Calculated properties

ZrO2 (Pca21) (-3.6% biaxial strain in the (100) plane) was studied in PBE, where its atomic volume equals 11 A^3/atom. Experimentally, unstrained ZrO2 (Pca21) has a volume of 11.28 Å³/atom (diffraction).